[PBEsol+D3(BJ)] CdMg3Te4 [Pmm2] (remark: without LO-TO splitting): highest zone-center phonon = 284 cm⁻¹
[DFT (PBEsol)] CsCl-type CoSi, ε_[001] = +1%, uniaxial (remark: without LO-TO splitting): highest zone-center phonon = 289 cm⁻¹; vs lab value: unstrained CoSi (P213): highest zone-centre phonon = 420 cm⁻¹ (single crystal, infrared reflectivity)